DFT results

tungsten(IV) selenide (P-6m2, hexagonal), at 1.5 GPa by GFN1-xTB (tight binding) => direction-averaged hole mass mh (harmonic mean) 0.773 m₀ [lab value: WSe2 (single layer, P63/mmc): hole mass 0.54 m_e (monolayer, film, ARPES)]
cherepanovite (rhodium monoarsenide), +0.8% uniaxial strain along [001] by r²SCAN => volume 15.7 Å3/atom [lab value: unstrained RhAs (Pnma): volume 15.09 Å³/atom (diffraction)]
Al2GaPAs2 (Imm2, orthorhombic) by MACE-MPA-0 (machine-learned potential) (remark: without LO-TO splitting) => highest-frequency Γ mode without LO–TO splitting 396 cm-1
Sr2ErPt4Si3 (P-4m2, tetragonal), -2% biaxial strain in the (001) plane by PBEsol => out-of-plane strain normal to (001) 2.467 %